According to MACE-MPA-0 (machine-learned potential), ordered Pd2Ge0.5Si0.5 in P-6, hexagonal has a bulk elastic modulus of 162 GPa.
At the GGA-PBEsol level, gallium(III) phosphide (GaP) shows a bulk elastic modulus of 85 GPa. Experimentally, it has a bulk modulus of 88 GPa (zincblende).
According to MACE-MPA-0+D3(BJ) (machine-learned potential), Nb2ScLaO8 in C2, monoclinic has a bulk elastic modulus of 142 GPa.
According to PET-OMat-S (machine-learned potential), MgZn2-type Li2Ca has a bulk elastic modulus of 13 GPa.
At the GGA-PBEsol level, ZrSiTe in P4/nmm shows a bulk elastic modulus of 74 GPa. In experiments on it, the bulk modulus is 40.9 GPa (single crystal, high-pressure single-crystal X-ray diffraction).
At the MACE-MPA-0 (machine-learned potential) level, tetragonal perovskite Ti2LaLiO6 shows a bulk elastic modulus of 190 GPa.
At the GGA-PBE level, vacancy-ordered double perovskite cesium hexachlorostannate(IV) shows a bulk elastic modulus of 9 GPa.
According to MACE-MPA-0 (machine-learned potential), ZnCuMg2O4 in P4/mmm, tetragonal has a bulk elastic modulus of 166 GPa.
At the GGA-PBEsol level, CdHg2STe2 in Imm2, orthorhombic shows a bulk elastic modulus of 47 GPa.
According to PBE+D4, B1 indium(III) phosphide has a bulk elastic modulus of 83 GPa. Experimentally, InP (Fm-3m) has a bulk modulus of 130 GPa (NaCl, high-pressure phase, extrapolated to zero pressure, ADXD).
At the GGA-PBEsol level, Ti3Ga in I4/mmm shows a bulk elastic modulus of 127 GPa.
According to PET-OMat-S (machine-learned potential), B2 ruthenium monosilicide has a bulk elastic modulus of 249 GPa.
At the GGA-PBE level, HgBeS2 in R3m, rhombohedral shows a bulk elastic modulus of 63 GPa.
At the GGA-PBEsol level, magnesium metaphosphate (MgP2O6) in P42/mnm, tetragonal shows a bulk elastic modulus of 242 GPa.
At the GGA-PBEsol level, rhombohedral germanium monoselenide shows a bulk elastic modulus of 51 GPa. Experiment gives GeSe (Pnma) a bulk modulus of 37.9 GPa.
At the SevenNet-0 (machine-learned potential) level, barium dichloride (BaCl2) in Fm-3m, cubic (in the unit cell of SrCl2) shows a bulk elastic modulus of 59 GPa. In the lab, unstrained BaCl2 (Pnma) shows a bulk modulus of 47.2 GPa.